First-principles data

Task: estimate the PET-OMat-S (machine-learned potential) result for the hafnium titanium nitride HfTi₂N₃ (P3̄m1) (-0.5% uniaxial strain along [0001]).
Answer: average volume per atom 10.3 A^3/atom

Q: What does PBE+D3(BJ) give for ScB₃N₄ (P6̄m2)?
A: The average volume per atom is 10.9 A^3/atom.

Q: What does PBEsol give for Eu6ZnIn (P-6m2)?
A: The average volume per atom is 30.0 A^3/atom.

When PdSe (P42/mbc) is measured, the volume is 19.50 Å³/atom (153 K, diffraction).
Task: estimate the WC result for palladium(II) selenide (PdSe) (P6₃/mmc).
Answer: average volume per atom 18.0 A^3/atom

Experimentally, unstrained SiC (F-43m) has a volume of 10.35 Å³/atom (diffraction).
Task: estimate the PBE result for 3C-SiC (F-43m) (+1% biaxial strain in the (111) plane).
Answer: average volume per atom 10.7 A^3/atom

Task: estimate the PBE result for the strontium titanium tin oxide Sr₃Ti₂SnO₉ (P4/mmm) (+4.5% biaxial strain in the (001) plane).
Answer: average volume per atom 13.7 A^3/atom

Task: estimate the PBE result for the zirconium titanium molybdenum nitride ZrTi₂Mo₂N₅ (C2/m) (-1% biaxial strain in the (001) plane).
Answer: average volume per atom 10.3 A^3/atom

In experiments on Mg2Sn (Fm-3m), the volume is 25.73 Å³/atom (diffraction).
Q: What does PBEsol give for antifluorite magnesium stannide (Fm3̄m)?
A: The average volume per atom is 25.5 A^3/atom.

Q: What does PBEsol give for Co2MnTi (Fm-3m)?
A: The average volume per atom is 11.9 A^3/atom.

Q: What does PBEsol give for the lead tin telluride PbSn₄Te₅ (I4/mmm)?
A: The average volume per atom is 31.4 A^3/atom.

Task: estimate the PBEsol result for the mercury manganese fluoride HgMnF₄ (P4̄3m).
Answer: average volume per atom 18.4 A^3/atom

Q: What does PBE+U give for the sodium manganese nickel fluoride Na₂MnNiF₆ (R3̄)?
A: The average volume per atom is 12.9 A^3/atom.

Q: What does GFN1-xTB (tight binding) give for ordered W₀.₇₅Mo₀.₂₅Se₂ (Pmm2)?
A: The average volume per atom is 19.0 A^3/atom.

Task: estimate the PBE+U result for the rubidium silver nickel fluoride Rb₂AgNiF₆ (Fm3̄m).
Answer: average volume per atom 15.7 A^3/atom

Q: What does LDA give for In₃Al₃PAs₅ (P3m1) (-3% biaxial strain in the (0001) plane)?
A: The average volume per atom is 23.4 A^3/atom.

When unstrained NbAs (I41md) is measured, the volume is 17.39 Å³/atom (diffraction).
Q: What does PET-OMat-S (machine-learned potential) give for niobium arsenide (NbAs) (I4₁md) (+1% biaxial strain in the (110) plane)?
A: The average volume per atom is 18.1 A^3/atom.